According to DFT-r2SCAN, Ho3GaO6 in Cmc21 has a VB1–VB2 splitting of 0.10 eV.
At the r2SCAN+U level, Ba2ZrMoO6 in I4/mmm shows a pressure coefficient of the band gap dE_g/dP of -12.8 meV/GPa, a calculated hydrostatic deformation potential of the gap (dE_g/dlnV) of 2.16 eV, a calculated a_V (lowest direct gap) of 1.80 eV, a d ln M/d ln V of 0.37 and a bulk modulus B of 169 GPa.
At the DFT-r2SCAN level, HoAu4 in I4/m shows a volume of 18.9 Å³ per atom. In experiments on it, the volume is 18.48 Å³/atom (diffraction).
According to DFT-r2SCAN, Sr2Ag3Ga5 in Ibam has a plasma frequency of 4.07 eV, a √⟨v_F²⟩ of 5.95 ×10⁵ m/s, a ρ_0λ product of 18.8 ×10⁻¹⁶ Ω m², a minimum unscreened plasma frequency of 3.89 eV, a maximum plasma energy ħω_p of 4.38 eV and a ρλ along the most favorable axis of 16.0 ×10⁻¹⁶ Ω m².
At the DFT-HSE06 level, Nb3AsP6O24 in R3 shows a calculated E_g of 3.17 eV.
According to DFT-r2SCAN, LaRh2ZnSi in P4/nmm has an ε″ (interband, 3 eV) of 18 and an ε″ (interband, 5 eV) of 6.4.
At the DFT-r2SCAN level, Mg3Ag in Pmmn shows a real part of the dielectric function at 633 nm of -28 and an ε_2 at 633 nm of 22.
At the DFT-HSE06 level, MnIn2SnCl6 in R-3 shows a largest absolute integrated magnetization in any Mn atomic sphere of 4.47 μ_B.
At the r2SCAN+rVV10 level, Cs2LiGdI6 in Fm-3m shows a net magnetization of 0.70 μ_B/atom.
According to DFT-r2SCAN, CaLa5Au6 in Immm has a plasma frequency of 4.05 eV, a √⟨v_F²⟩ of 4.65 ×10⁵ m/s, a ρ_0λ product of 15.0 ×10⁻¹⁶ Ω m², a minimum unscreened plasma frequency of 3.82 eV, a maximum plasma energy ħω_p of 4.29 eV and a ρλ along the most favorable axis of 13.4 ×10⁻¹⁶ Ω m².
According to r2SCAN+rVV10, C8H14CuN4O6 in P21 has an E_above_hull of 117 meV/atom, a cohesive energy per atom of 4.62 eV per atom and a ρ of 1.96 g cm⁻³.
According to r2SCAN+U, olivine-type nickel(III) phosphate has a net magnetization of 0.17 μ_B/atom.
According to DFT-r2SCAN, Hf4AlN2 in Cmcm has an elastic constant C44 of 83.3 GPa, an elastic constant C55 of 138 GPa and an elastic constant C66 of 163 GPa.
At the r2SCAN+rVV10 level, BaNiBi2 in Cmcm shows a minimum nickel–bismuth bond distance d_min of 2.59 angstrom and a minimum barium–bismuth bond distance d_min of 3.62 angstrom.
At the r2SCAN+rVV10 shifted to the HSE06 gap level, LiPbLaSe3 in P21/m shows a real part of the refractive index at 589 nm with the electric field 35° off the a axis of 3.11, a refractive index along the b axis at 589 nm of 3.12 and a 589 nm refractive index for polarization 24° off the c-axis of 3.21.
According to DFT-r2SCAN, TiV5 in P-1 has a maximum integrated spin magnetization within an atomic sphere of 0.78 μ_B.
At the r2SCAN+rVV10 level, Sr8P5Br in I-4 shows a minimum strontium–phosphorus bond distance d_min of 2.99 angstrom and a minimum strontium–bromine bond distance d_min of 3.20 angstrom.
At the DFT-r2SCAN level, Sc5Ga4 in C2/m shows an elastic constant C44 of 78.0 GPa, an elastic constant C55 of 48.4 GPa, an elastic constant C66 of 63.7 GPa, an elastic constant C15 of -9.6 GPa, an elastic constant C25 of 6.6 GPa and an elastic constant C35 of -16.4 GPa.
At the DFT-r2SCAN level, Sr2RuCuN in P4/mmm shows a volume of 21.7 Å³ per atom.
According to r2SCAN shifted to the HSE06 gap, YAmV2O8 in I-4m2 has an optical absorption edge at 1 μm⁻¹ (direct transitions only) of 2.95 eV, a calculated blueshift of the absorption onset from the bandgap of 0.06 eV, an optical absorption edge at 10 μm⁻¹ (direct transitions only) of 4.27 eV, an absorption coefficient at 589 nm from direct transitions of 0.00 per μm and an ideal solar cell efficiency for a 0.5 μm thick absorber with direct absorption only of 2.9 %.
At the DFT-r2SCAN level, La3Ni3Si7 in Amm2 shows a DOS at E_F of 0.29 per eV per atom.
At the DFT-r2SCAN level, NiSn2 in Fm-3m shows a minimum nickel–tin bond distance d_min of 2.69 angstrom.
According to DFT-r2SCAN, silver telluride (Ag2Te) in P212121 has an elastic constant C11 of 67.9 GPa, an elastic constant C12 of 29.5 GPa, an elastic constant C13 of 37.0 GPa, an elastic constant C22 of 78.2 GPa, an elastic constant C23 of 46.7 GPa and an elastic constant C33 of 94.0 GPa.
At the DFT-r2SCAN level, Co4Ni3Pd in C2/m shows a d ln M/d ln V of 0.44 and a bulk modulus B of 212 GPa.